Calculated properties

* TiTa2C3 in Immm, No. 71, Zr in dilute solid solution: r²SCAN solution energy of Zr -1.92 eV, dissolution energy of zirconium at saturation 0.27 eV, ΔV per Zr atom 5.3 Å3
* yttrium tetraboride in P4/mbm, No. 127: r2SCAN+rVV10 cell volume per atom 10 Å3/atom [expt.: volume 10.16 Å³/atom (diffraction)]
* MgC2 in P42/mnm: r²SCAN elongation of the crystal's equilibrium form 1, particle flatness (Wulff model) 1.78, Wulff area fraction of the main facet family 47 %, Wulff-shape surface energy Σγ_hkl A_hkl/ΣA_hkl 0.61 J/m2, 5 nm particle formation energy 0.381 eV atom⁻¹, sphericity Ψ of the equilibrium particle shape 0.82
* Sr2RuNbO6 in P2_1/c, No. 14, (11-2) slab: r²SCAN E_vac − E_F 4.2 eV
* Hf3SiO8 in I-42m, No. 121: HSE06 net magnetization 0.0 Bohr magnetons per atom
* ZnPSeS2 in C2/m: r²SCAN formation energy per atom -0.5 eV atom⁻¹
* potassium aluminate in Pbca, No. 61: HSE06 computed band gap 5.8 eV
* HgSb2 in I4122, (411) surface: r2SCAN+rVV10 surface energy 0.4 J/m2